Task: estimate the r²SCAN result for Gd2Ni2Al [Immm] (remark: the magnetic order is undecided).
Answer: net magnetic moment μ 0.00 μB per atom

Task: estimate the r2SCAN+rVV10 result for the (210) surface of Cs2S [Fm-3m].
Answer: γ_surf 0.34 J/m²

Task: estimate the VASP (r2SCAN) result for GaAs with 9×10¹⁴ cm⁻³ Ge at +0.36% strain (remark: the next with an even envelope).
Answer: separation from the next energy level 14.8 meV

Task: estimate the r2SCAN, against HSE06's band edges result for a P atom occupying a S lattice site (P_{S}) in Li4SiTeS3 [Pnma].
Answer: donor level below the CBM 2.18 eV, acceptor CTL w.r.t. VBM 1.34 eV and min(ET − EV, EC − ET) for the deepest defect level 1.34 eV

Task: estimate the r2SCAN+rVV10 result for Ra3In2O5I2 [I4/mmm].
Answer: theoretical bandgap 1.51 eV

Task: estimate the RPBE result for the (001) surface of La2CoCuGa6 [P4mm].
Answer: DFT-RPBE energy of side-by-side CH4 dissociation products 0.16 eV

Q: What does r²SCAN give for the (10-17) surface of SrYAsS [R3m]?
A: The γ_surf is 0.80 J/m².

Task: estimate the r2SCANh result for Ac2ZnTiO6 [Fm-3m].
Answer: volume 12.6 A^3/atom

As measured, SrCrO4 (monazite-type, P21/c) has a band gap of 2.45 eV (optical absorption).
Q: What does HSE06 give for strontium chromate (SrCrO4) [I41/amd]?
A: The theoretical bandgap is 3.85 eV.

Q: What does VASP (PBEsol) give for GaN containing 10^15.5 Mg atoms/cm³, grown at 900 °C and anion richness 1 (0 = anion-poor, 1 = anion-rich)?
A: The thermal ionisation energy of the acceptor is 0.218 eV.

Task: estimate the r²SCAN result for Na3NiH5 [Cmcm].
Answer: volume 10.7 A^3/atom

Experimentally, PbO (Pbcm) has a formation enthalpy of -215.33 kJ/mol (β, yellow, orthorhombic, 298.15 K).
Q: What does r2SCAN+rVV10 give for β-lead(II) oxide?
A: The heat of formation is -1.27 eV per atom.

Task: estimate the r²SCAN result for Co2NiGa3 [P21/m].
Answer: net magnetic moment μ 0.31 μB per atom

As measured, Fe2B (I4/mcm) has a saturation moment per atom of 1.27 μB (0 K, absolute saturation).
Q: What does r²SCAN give for CuAl2-type diiron boride?
A: The net magnetic moment μ is 1.55 μB per atom.

Task: estimate the r²SCAN result for the (21-1) facet of scandium niobate (ScNbO4) [P21/c].
Answer: γ_surf 1.33 J/m²

Q: What does Quantum ESPRESSO (PBE, equivalent core) give for H2N–Si–CH2–Si(O)–Cl dimers?
A: The right-atom Si 2p core level shift is 1.75 eV.